{"formula": "Tm₃ScTe₆", "sg": "C2/m", "xc": "the Hubbard-I limit (on PBEsol, with multiplets scaled to measurement)", "f-ion oxidation state (Hubbard-I)": 3, "energy cost of promoting an electron from the occupied bands into the f states within Hubbard-I [eV]": 2.2}
{"formula": "Yb2P", "sg": "R-3m", "xc": "the Hubbard-I limit (on PBEsol, with multiplets scaled to measurement)", "f-ion oxidation state (Hubbard-I)": 2}
{"formula": "YbIn₂Te₃", "sg": "I4/mmm", "xc": "the Hubbard-I limit (on PBEsol, with multiplets scaled to measurement)", "f-ion oxidation state (Hubbard-I)": 2}
{"formula": "Dy₂Sc₃S₆", "sg": "C2/m", "xc": "the Hubbard-I limit (on PBEsol, with multiplets scaled to measurement)", "f-ion oxidation state (Hubbard-I)": 3, "energy cost of promoting an electron from the occupied bands into the f states within Hubbard-I [eV]": 1.6}